Calculated properties

Calculations on Hf3Ir2Si3 (space group Cmcm) with a learned potential, quasi-harmonic to first order, on a structure that the potential relaxed and DFT didn't yield a mean linear thermal expansion at 300 K by a learned potential of 7.1 10⁻⁶/K, a mean linear thermal expansion from 300 to 1000 K by a learned potential of 7.6 10⁻⁶/K, a mean Grüneisen parameter at 300 K by a learned potential of 1.87, a thermal pressure coefficient at 300 K by a learned potential of 4.32 MPa/K, a thermal expansion along a at 300 K by a learned potential of 10.3 10⁻⁶/K and a thermal expansion along b at 300 K by a learned potential of 2.2 10⁻⁶/K.

With r²SCAN, we obtain for hexagonal YbHgSn (space group P6_3mc, #186) a phonon-limited resistivity at 300 K along the best direction in r2SCAN of 33.55 μΩ cm, a ratio of the highest to the lowest resistivity by direction in r2SCAN of 2.29, a phonon-limited resistivity at 77 K by Ziman's formula in r2SCAN of 9.23 μΩ cm, a rise of the phonon-limited resistivity with temperature at 300 K in r2SCAN of 0.341 % per K, a Drude lifetime of the electrons at 300 K in r2SCAN of 24.2 fs and a plasma energy in r2SCAN of 2.21 eV.

With r2SCAN+rVV10, we obtain for orthorhombic Cs2AgNbTe4 (space group Fddd, #70) a volume of 40.1 Å³ per atom.

With r2SCAN, averaged at 300 K, we obtain for hexagonal NaSnN (space group P6_3mc, #186) a mean hole mass of 1.13 mₑ.

With DD-RSH-CAM with spin-orbit coupling, we obtain for B1 sodium iodide a computed band gap of 5.86 eV. In experiments on it, the band gap is 5.9 eV (rock salt, mostly low-temperature values).

With r²SCAN, we obtain for tetragonal CaNiC (space group P4_2/mmc, #131) a largest atomic moment of 0.46 μB, a magnetisation of 0.00 T and a lead of parallel spins over the best other order of -13 meV per magnetic atom.

Calculations on hexagonal Ti2NbO3 (space group P-62m, #189) with the learned potential PET-MAD, at its own relaxed structure and not DFT's yield a volume, as a learned potential alone relaxes it of 10.65 Å³ per atom, a formation energy, as a learned potential alone relaxes it of -2.592 eV per atom and an energy above rivals, as a learned potential alone relaxes it of 73 meV per atom.

Calculations on tetragonal K2Na3Mg2P2 (space group I4/mmm, #139) with r2SCAN+rVV10 yield a density of 1.59 g/cm³, a cohesive energy of 2.26 eV/atom and a states at Fermi level of 0.21 per eV per atom.

Calculations on triclinic K2P2O5 (space group P-1, #2) with r²SCAN yield a highest vibration at Γ, without the longitudinal shift of 1240 cm⁻¹, a strongest Raman line between 120 and 400 cm⁻¹ of 304 cm⁻¹, a scattering efficiency of the strongest Raman line between 120 and 400 cm⁻¹ of 32.0 10⁻⁹ per cm and steradian, a scattering efficiency of all the Raman lines between 120 and 400 cm⁻¹, longitudinal ones aside of 98.6 10⁻⁹ per cm and steradian and a share of the strongest Raman line between 120 and 400 cm⁻¹ in the spectrum's area of 17 %.

Calculations on KCuF3 (space group P4/mbm) with r²SCAN yield a volume of 13.3 Å³ per atom. Experimentally, KCuF3 (I4/mcm) has a volume of 13.48 Å³/atom (diffraction).

With HSE, we obtain for trigonal SrSn2Se3 (space group P-3m1, #164) a computed least direct gap of 0.79 eV.

Calculations on tetragonal NaAgCl2 (space group P4/mmm, #123) with r²SCAN (remark: without LO-TO splitting) yield a highest zone-center phonon of 203 cm⁻¹.

Calculations on hexagonal Nb3AsSe3 (space group P6_3/m, #176) with r²SCAN yield a spin polarisation of the current, negative for the minority spin of 0.0 %, a lowest plasma frequency of any direction of 1.37 eV, a highest plasma frequency of any direction of 2.47 eV, a resistivity times mean free path of 36.3 10⁻¹⁶ Ω m², a resistivity times mean free path, along the best axis of 20.4 10⁻¹⁶ Ω m² and a resistivity times mean free path, along the worst axis of 59.4 10⁻¹⁶ Ω m².

Calculations on hexagonal CaGa2 (space group P6_3/mmc, #194) with r²SCAN yield a phonon-limited resistivity at 300 K along the best direction in r2SCAN of 25.83 μΩ cm, a ratio of the highest to the lowest resistivity by direction in r2SCAN of 2.12, a phonon-limited resistivity at 77 K by Ziman's formula in r2SCAN of 4.86 μΩ cm, a rise of the phonon-limited resistivity with temperature at 300 K in r2SCAN of 0.36 % per K, a Drude lifetime of the electrons at 300 K in r2SCAN of 42.4 fs and a plasma energy in r2SCAN of 1.92 eV.

With a switching path (energies and Berry phases in r2SCAN+rVV10), we obtain for rhombohedral PbHg2I3Cl3 (space group R3, #146) an ideal switching field of 12.0 MV/cm.

With r2SCAN, of the electrons alone, at long wavelengths, we obtain for tetragonal MgIn2Te4 (magnesium indium telluride) (space group I-4, #82) a birefringence of 0.032 and a refractive index of 2.747.

With HSE, we obtain for Hg2As3Br (space group C2/c) a formation energy of -0.21 eV per atom.

Calculations on hexagonal YZnSi (space group P-6m2, #187) with r2SCAN+rVV10 yield a magnetic moment of 0.00 μB per atom.

With r2SCAN with spin-orbit coupling, by independent particles and with the shift to HSE06's gap, at long wavelengths, we obtain for tetragonal Ba2HfS4 (space group I4/mmm, #139) (gap: HSE06, wavelength: 589, thickness: 500) a long-wave refractive index by independent particles with spin-orbit coupling of 2.46 and a long-wave birefringence by independent particles with spin-orbit coupling of 0.031.

With r²SCAN, we obtain for Li2Ag5In (space group I4/mmm) a magnetic moment of 0.00 μB per atom.

Calculations on trigonal LiCeRh2P2 (space group P-3m1, #164) with r²SCAN yield a volume of 15.7 Å³ per atom.

Calculations on triclinic MgIn2Se4 (magnesium indium selenide) (space group P-1, #2) with r²SCAN yield a static dielectric constant of 9.4.

With r2SCAN+rVV10, we obtain for orthorhombic RbCu4SeS2 (space group Cmcm, #63) a magnetic moment of 0.00 μB per atom.

With r2SCAN with independent particles and G0W0's gap, at 589 nm, we obtain for monoclinic AgNbMoO6 (space group P2_1, #4) (gap: G0W0, wavelength: 589, thickness: 500) a refractive index at 589 nm, if that lies below the direct gap of 2.48 and a birefringence at 589 nm, if that lies below the direct gap of 0.166.